Computed values

Formula, Symmetry, System, Method, Result, lab value
ZrSr2O3F2, "P4/nmm, No. 129", on the lattice of Sr2TiO3F2, DFT-r2SCAN, calculated smallest direct gap 4.975 eV, -
CdNi6Ta, "P4/mmm, No. 123", -, DFT-PBEsol, volume 12.1 Å³/atom, -
CaSr2F6, "Immm, No. 71", -, DFT-r2SCAN, density 3.987 g/cm³; mean distance to the nearest neighbour 2.410 Å; lattice constant a 4.017 Å; lattice constant b 5.687 Å; lattice constant c 12.01 Å; mean distance from Sr to its 8 nearest neighbours 2.490 Å, -
CaLiN, "P42/mmc, No. 131", -, r2SCAN+rVV10, volume 15.3 Å³/atom, -
Zn4S3Se, "P-4m2, No. 115", at 16 GPa, DFT-r2SCAN, volume 17.4 Å³/atom, -
WTiC2, "R3m, No. 160", -, HSE03, density of states within about 0.2 eV of the Fermi level 0.040 states/eV per atom, -
AuBa2O2Cl, "R-3m, No. 166", +1% biaxial strain in the (11-20) plane, MACE-MPA-0 (machine-learned potential), volume 27.5 Å³/atom, -
Sc2CoAg, P4/mmm, at 1.5 GPa, DFT-PBEsol, calculated band gap 0.00 eV, -
Tl2BaPtO4, I-4m2, -, HSE03, calculated band gap 0.00 eV, -
zinc-blende BN, -, +3.6% uniaxial strain along [001], HISS, "calculated smallest direct gap 11.34 eV; energy relative to the unstrained cell 18.71 meV/atom; uniaxial stress, positive in tension 29.17 GPa", "BN (hexagonal (h-BN), P63/mmc): smallest direct gap = 6.4 eV (film, 300 K, photocurrent spectroscopy)"
Al3RhTa2, "P63/mmc, No. 194", -, r2SCAN+rVV10, formation energy -0.62 eV/atom, -
K2RbFrOI2, "I4mm, No. 107", -, r2SCAN+D3(BJ)-ATM, volume 38.8 Å³/atom, -